r²SCAN predicts that Co substituting for Pd (12-fold site) in Pd5HgAs (P4/mmm) (1 in 20) has a lattice parameter along the a axis of 4.026 Å, a lattice constant c of 7.015 Å, an average of the 12 shortest interatomic distances from the doping site of 2.839 Å and a ΔV/V (per-atom volumes) of -0.382 %.
r²SCAN gives AsHf2NiP (No. 194) a lattice parameter along the a axis of 3.766 Å and a lattice constant c of 13.22 Å.
r²SCAN gives PdSi3Sr (No. 107) a lattice parameter along the a axis of 4.300 Å. Measurements on PdSi3Sr (I4mm) find a = 4.296 Å (X-ray powder diffraction).
r²SCAN gives the Nb_Pd defect in GePdTi (No. 157) (sublattice concentration 1/9) a lattice parameter along the a axis of 6.742 Å, a lattice constant c of 3.581 Å, an average of the 4 shortest interatomic distances from the doping site of 2.660 Å and a ΔV/V (per-atom volumes) of 0.602 %.
r²SCAN gives W substituting for Sn in chalcopyrite CdSnP2 (I-42d) (1 in 8) a lattice parameter along the a axis of 5.917 Å, a lattice constant c of 11.53 Å, an average of the 4 shortest interatomic distances from the doping site of 2.357 Å and a ΔV/V (per-atom volumes) of -1.137 %.
r²SCAN gives Al2C3Ti5 MAX phase a lattice parameter along the a axis of 3.064 Å and a lattice constant c of 48.49 Å. In the lab, Al2C3Ti5 (R-3m) shows a = 3.064, c = 48.23 Å (powder, X-ray diffraction).
r²SCAN gives Al3Si2Y2 (No. 12) a lattice parameter along the a axis of 10.17 Å, a lattice constant b of 4.040 Å, a lattice constant c of 6.611 Å, a volumetric mass density of 3.925 g/cm³, an avg. NN distance r_NN of 2.636 Å and an interaxial angle β in the conventional cell of 101.2 degrees. When it is measured, a = 10.22, b = 4.035, c = 6.617 Å (X-ray diffraction, on the paper's own axes).
PBEsol gives the Cr_Mg defect in orthorhombic magnesium metasilicate perovskite (sublattice concentration 1/8) a lattice parameter along the a axis of 4.952 Å, a lattice constant b of 6.945 Å, a lattice constant c of 4.793 Å, an average of the 8 shortest interatomic distances from the doping site of 2.232 Å and a ΔV/V (per-atom volumes) of 0.662 %.
r²SCAN predicts that Al6Ba5 (No. 187) has a lattice parameter along the a axis of 6.071 Å and a lattice constant c of 11.28 Å.
r2SCAN+D3(BJ) gives the Bi_Sn defect in GeS2Se4Sn2 (No. 12) (sublattice concentration 1/6) a lattice parameter along the a axis of 13.80 Å, a lattice constant b of 3.715 Å, a lattice constant c of 8.874 Å, an average of the 6 shortest interatomic distances from the doping site of 2.757 Å and a ΔV/V (per-atom volumes) of 1.418 %.
r²SCAN predicts that Al6CoGa2 (No. 157) has a lattice parameter along the a axis of 6.833 Å and a lattice constant c of 3.467 Å.
r²SCAN predicts that Ag4AuGa (No. 38) has a lattice parameter along the a axis of 4.722 Å, a lattice constant b of 2.884 Å and a lattice constant c of 15.07 Å.
r²SCAN gives the Bi_S defect in stannite-type CZTS (sublattice concentration 1/16) a lattice parameter along the a axis of 5.435 Å, a lattice constant c of 11.03 Å, an average of the 4 shortest interatomic distances from the doping site of 2.670 Å and a ΔV/V (per-atom volumes) of 2.728 %.
r2SCAN+D3(BJ) gives Se4SnZr (No. 36) a lattice parameter along the a axis of 3.810 Å, a lattice constant b of 15.36 Å and a lattice constant c of 10.87 Å.
r2SCAN+D3(BJ) gives ZrTiSe3Te (P3m1) a lattice parameter along the a axis of 3.723 Å and a lattice constant c of 12.55 Å.
r²SCAN predicts that GeIn7Sr2 (No. 115) has a lattice parameter along the a axis of 4.960 Å and a lattice constant c of 11.66 Å.